Al3Rh2Ti [P4/mmm, #123], (110) slab, 6.2 Å thick film by r2SCAN+SOC => surface energy γ 2.0 J/m²
PdNi2Al3 [P4/mmm], (110) surface, 8.2 Å film by MS0 => work function Φ 4.8 eV
MgTiZn2, (110)-cut slab, thickness ≈ 9 Å, Cd substituted for the outermost Mg by HSE06 => work function Φ 4.6 eV
AsLa2P [P4/mmm, #123] by r2SCAN => length of lattice vector a 4.336 Å, unit-cell parameter c 6.133 Å, theoretical density 5.525 g/cm^3, average nearest-neighbor distance 3.066 Å, mean interatomic distance between phosphorus and its 6 nearest neighbouring atoms 3.066 Å
IrO4Rb4 [C2/m, #12], V_O^{×} center, supercell size: 36 atoms by r2SCANh (remark: doubtful) => calculated widest gap in the density of states around E_F 0.569 eV
Al5P2Sb3 [R3m, #160], (11-20) slab, 4.2 Å thick film by PBEsol => E_vac − E_CBM 3.8 eV
GeO24Si5Zn12 [P1, #1] by PBEsol => ΔE_f -2.0 eV per atom
FeNi4Zr [F-43m, #216], Cu_Ni center, 1/16 substitution by r2SCAN => density of states within about 0.4 eV of the Fermi energy 0.831 states/eV per atom, spin polarization P close to the Fermi level -52.19 %, net μ_spin per cell 15.86 μ_B, largest atomic spin magnetic moment 3.167 μ_B
MoSe2Te2Ti [P3m1, #156] by r2SCAN => density of states within about 0.4 eV of the Fermi energy 0.420 states/eV per atom
I2Mg [P3m1, #156], two-dimensional (2D) nanosheet, 1 ML by HSE06+D3 => calculated VBM–CBM gap 4.6 eV
Pt5Pu [F-43m, #216], Au_Pt center (6-fold site), 1/20 substitution by BEEF-vdW (remark: not the ground state; doubtful) => net μ_spin per cell 16.54 μ_B
NbPd2 [Immm, #71], (010) slab, 7.8 Å thick film by BLYP => work function Φ 3.8 eV
CaZrO3 [R-3] by rigid-ion Morse (force field) => shear modulus (VRH average) 60.95 GPa, Young's modulus (Voigt–Reuss–Hill average) 160.0 GPa, c11 252.3 GPa, c12 126.2 GPa, c13 96.37 GPa, c33 172.7 GPa [measured: CaZrO3 (Pnma): Young's modulus 180 GPa (ceramic)]
Ga2PSb [Pmn2_1, #31] by PET-OMAD-S (machine-learned potential) => shear modulus (VRH average) 33.73 GPa, Young's modulus (Voigt–Reuss–Hill average) 85.42 GPa, Poisson's ratio (Voigt–Reuss–Hill average) 0.266, empirically predicted hardness H_V 5.094 GPa, longitudinal acoustic velocity (polycrystalline average) 4.567 km/s, shear sound speed (polycrystalline) 2.578 km/s
Cu2GeHgS2Se2 [C2, #5], Cl_Se center, 1/8 substitution by HSE06 => calculated widest gap in the density of states around E_F 0.499 eV, calculated energy gap between occupied and unoccupied states 0.499 eV, net μ_spin per cell 1 μ_B, largest atomic spin magnetic moment 0.217 μ_B
Ge3Zr5 [P6_3/mcm, #193], Sb_Ge center, 1/12 substitution by BEEF-vdW => density of states within about 0.4 eV of the Fermi energy 0.588 states/eV per atom
AlLiO2 [I4_1/amd, #141] by r2SCAN => volume per atom 8 A^3/atom [measured: AlLiO2 (P41212): volume 10.52 Å³/atom (diffraction)]
Se3Sn2Te [Pm, #6], Al_Sn center (next to 5 Se and 1 Te), 1/8 substitution by vdW-DF-C09 (remark: doubtful: it includes the strain energy of another functional's geometry) => energy of substitution -0.8 eV
Ga9Sc2Zr [P4/mmm, #123] by r2SCAN => density of states within about 0.4 eV of the Fermi energy 0.339 states/eV per atom
SrSc2O4 [Fd-3m], Cd substituting for Sc, 1 in 8 by HSE06 => energy of substitution 8.8 eV
Bi2SnZn [I-42d, #122], (110) slab, 6.9 Å thick film by r2SCAN+SOC (remark: doubtful: it includes the strain energy of another functional's geometry) => surface energy γ 0.4 J/m²
NTa2 [P-31m, #162], B_N center (site 2 of 2), 1/9 substitution by r2SCAN => energy of substitution 1.3 eV
MgPt2Zn2Ga2 [R-3m], (11-20) surface, 10.8 Å film by HSE06 => density of states within about 0.2 eV of the Fermi energy 0.335 states/eV per atom
Bi2O3 [Pbcn] by MACE-MPA-0 (machine-learned potential) (remark: doubtful: it relaxed to a cell whose proportions differ from the given one's by over 8%) => ΔE_f -1.4 eV per atom [measured: Bi2O3 (monoclinic, P21/c): formation enthalpy -574 kJ/mol (298 K)]
Ba4OS3 [P-43m, #215] by PBEsol => shear sound speed (polycrystalline) 1.074 km/s, Debye temperature from elastic wave velocities 109.3 K
Li5CuO4 [P-1] by r2SCAN => direction-averaged hole mass m_h (harmonic mean) 2.380 m₀
chalcopyrite N2SnZn [I-42d, #122], (110) slab, 5.0 Å thick film by PBEsol => surface energy γ 1.7 J/m²
CdI4Mg [R-3m, #166], In_Cd center, 1/4 substitution by r2SCAN+D3(BJ) (remark: doubtful: the moment doesn't fit the electron count, so bands are partly filled on this k-mesh) => net μ_spin per cell 0.778 μ_B, largest atomic spin magnetic moment 0.279 μ_B
B4YZr [P6/mmm, #191], (11-20) slab, 9.6 Å thick film by HSE06 => work function Φ 3.4 eV
BeS4Te3Zn6 [Cm, #8] by PBE0-1/3 => calculated widest gap in the density of states around E_F 3.235 eV, calculated energy gap between occupied and unoccupied states 3.235 eV
AgMnSe2 [R3m], (11-20) surface, 3.7 Å film by LDA (remark: not the ground state) => density of states within about 0.2 eV of the Fermi energy 0.498 states/eV per atom, spin polarization P close to the Fermi level -35.40 %, largest atomic spin magnetic moment 3.359 μ_B
Bi2CuPd9 [P4/mmm, #123], V_Bi^{×} center, 24-site supercell, all Δμ = 0 relative to the elemental phases by MACE-MPA-0 (machine-learned potential) => formation energy 2.4 eV